DFT results

DFT-HSE06 run on CaAg2SnS4 [P-42m] finished: calculated band gap = 1.8 eV
DFT-HSE06 run on rock-salt MgS [Fm-3m] finished: calculated band gap = 3.8 eV
DFT-HSE06 run on CdGa4Sb4Se [R3m] finished: calculated band gap = 0.8 eV
DFT-r2SCAN run on Cs2SnGe3O9 [P6_3/m] finished: calculated band gap = 3.6 eV
DFT-HSE06 run on PbBiVO5 [P-1] finished: calculated band gap = 4.0 eV
G0W0 with spin-orbit coupling run on ordered MgGeAs0.5P1.5 [C2] finished: calculated band gap = 2.2 eV
DFT-r2SCAN run on SrPtSi [P2_13] finished: calculated band gap = 0.0 eV
DFT-HSE06 run on La2ZrS5 [Pnma] finished: calculated band gap = 1.9 eV
DD-r2SCANH with spin-orbit coupling run on pyrochlore Lu2Ti2O7 [Fd-3m] finished: calculated band gap = 4.8 eV
DFT-HSE06 run on Cu2ZnIn2S5 [C222_1] finished: calculated band gap = 1.5 eV
r2SCAN+rVV10 run on HfMoP [P-62m] finished: calculated band gap = 0.0 eV
DFT-HSE06 run on trirutile-type Al2TeO6 finished: calculated band gap = 4.2 eV
DFT-HSE06 run on MgBeTe2 [I-42d] finished: calculated band gap = 2.9 eV
r2SCANh run on Cs3VF8 [P6_3mc] finished: calculated band gap = 2.6 eV
DFT-HSE06 run on Sr2Si5N8 [Pmn21] finished: calculated band gap = 4.5 eV [measured: optical gap = 4.68 eV (at an unstated temperature, by diffuse reflection, on a powder)]
HSE06+D3 run on Sn4TeSe3 [Pm] finished: calculated band gap = 0.8 eV
an optimally tuned hybrid with spin-orbit coupling run on barium metatantalate (BaTa2O6) [P-31m] finished: calculated band gap = 6.8 eV [measured: BaTa2O6 (orthorhombic): band gap = 4.1 eV]
DFT-HSE06 run on Ho2O2S [P-3m1] (remark: 4f levels left out) finished: calculated band gap = 4.1 eV
DFT-HSE06 run on NaSn3SbTe5 [R3m] finished: calculated band gap = 0.4 eV
DFT-HSE06 run on BaZn2(PO4)2 [P21/c] finished: calculated band gap = 6.1 eV
r2SCAN+rVV10 run on ordered CdTe0.25Se0.75 [P-43m] finished: calculated band gap = 0.9 eV
r2SCAN+rVV10 run on Bi4Sb3Te [P-3m1] finished: calculated band gap = 0.0 eV
DFT-HSE06 run on AgCd2BS4 [Pmn2_1] finished: calculated band gap = 2.6 eV
r2SCAN+rVV10 run on Sc2GeSe4 [C2/m] finished: calculated band gap = 0.6 eV